| Compound | Space group | System | Method | Result | experimental value |
|---|---|---|---|---|---|
| Ruddlesden-Popper Sr3Mo2O7 | - | - | DFT (PBEsol) | theoretical density 5.924 g/cc; ⟨dNN⟩ 2.121 angstrom; length of lattice vector a 3.950 angstrom; unit-cell edge length c 20.37 angstrom; mean bond length between the Mo site and its 6 nearest neighbours 1.982 angstrom | a = 3.967, c = 20.588 Å (powder, X-ray diffraction) |
| trigonal C8 Si5 Zr3 | P3m1, no. 156 | +2% strain along [0001], no Poisson relaxation | DFT-LDA | electron effective mass 0.82 m₀ | - |